Simulation summary

yttria in #167, neutral H interstitial, 30-atom cell, Y-rich / r2SCAN+D3(BJ) (remark: doubtful: it includes the strain energy of another functional's geometry) / defect formation energy 2.30 eV
TiSe in Pnma / DFT (PBE) / average DOS within approximately ±0.2 eV of the Fermi level 0.521 states/eV per atom
LaAgO2 in #194, (11-20) face, 9.6 Å film / DFT (PBE) / average nearest-neighbor distance 2.116 Å / slab thickness between the outermost nuclei 7.404 Å / min. internuclear distance 2.026 Å
SiPb in #186, (10-10) face, 7.7 Å film / DFT (PBE) / average DOS within approximately ±0.2 eV of the Fermi level 0.128 states/eV per atom
CaAsTe3 in #148 / MACE-MPA-0+D3(BJ) (machine-learned potential) / mean atomic volume 31.1 Å3/atom
ordered W0.75Mo0.25 in #65, (010) face, 9.0 Å film / r2SCAN meta-GGA / E_surf 3.40 J/m^2
Ti4NbRu5 in P4/m, (101) surface, 5.6 Å film / r2SCAN+rVV10 / work function φ 3.88 eV
IrTe2 in C2/m / DFT (PBE) / mean atomic volume 25.4 Å3/atom; vs lab value: IrTe2 (C2): volume = 23.77 Å³/atom (100 K, diffraction)
ferroelectric LiTaO3 in R3c, (11-20) surface, 7.7 Å film / DFT (PBEsol) / average nearest-neighbor distance 1.905 Å / slab thickness between the outermost nuclei 7.609 Å / min. internuclear distance 1.794 Å
FeNiGe2 in #31, (010) face, 16.4 Å film / PET-OMat-S (machine-learned potential) / E_surf 1.82 J/m^2
ordered ZnS0.5Te0.5 in #156 / PBE0 / theoretical bandgap 1.97 eV; vs lab value: ZnS0.5Te0.5 (alloy): band gap = 2.36 eV
lithium gallium telluride in #160, (11-20) face, 19.8 Å film / DFT-LDA (remark: doubtful: it includes the strain energy of another functional's geometry) / E_surf 0.25 J/m^2
ordered GeS0.25Te0.75 in #6, neutral Ge-on-Te antisite (site 3 of 3), 32-atom cell, from the pure elements / MACE-MPA-0 (machine-learned potential) / defect formation energy 1.06 eV
HfZrO4 in Pmmn, (010) surface, 3.6 Å film / PBE0@PBE / theoretical min. direct gap 6.299 eV
CdZnSiO4 in #24, neutral Cd-on-Si antisite, 28-atom cell / DFT (PBEsol) / net spin magnetization integrated over the cell 1.999 Bohr magnetons / largest local spin magnetic moment μ_spin 0.378 Bohr magnetons
HfNbW2C3 in R3m / PET-OMat-S (machine-learned potential) / mean atomic volume 12.4 Å3/atom
WMoSi2C4 in P3m1, Al substituting for Si (site 1 of 2), 1 in 8 / r2SCAN+SOC / average DOS within approximately ±0.4 eV of the Fermi level 0.381 states/eV per atom
NaCl-type sodium bromide, Na-site Li, 1 in 16 / PBE+D3(BJ) / theoretical widest DOS gap near the Fermi level E_F 4.380 eV / theoretical ε(lowest unoccupied) − ε(highest occupied) 4.380 eV; vs lab value: undoped NaBr (Fm-3m): band gap = 7.7 eV (single crystal)
Bi2Te2Se in #166 / SevenNet-0+D3(BJ) (machine-learned potential) / mean atomic volume 31.7 Å3/atom
NaCuAs in P63/mmc, neutral As vacancy, 24-atom cell / PBE+D3(BJ) (remark: doubtful) / average DOS within approximately ±0.4 eV of the Fermi level 0.542 states/eV per atom
3C-silicon carbide in #216 / WC / elastic-constant Debye temperature T_D 1153 K; vs lab value: Debye temperature = 1200 K (3C, quoted as acoustic-phonon Debye temperature, approximate)
CrSBr in Pmmn, sheet, 1 layer / LDA+U / magnetic moment 1.00 μB per atom
ZrSnS2Se2 in #8 / PBE+D3(BJ) / mean atomic volume 23.8 Å3/atom
MnCoF4 in #35, neutral Mn-on-Co antisite, 24-atom cell / AM05 / net spin magnetization integrated over the cell 1.999 Bohr magnetons / largest local spin magnetic moment μ_spin 4.541 Bohr magnetons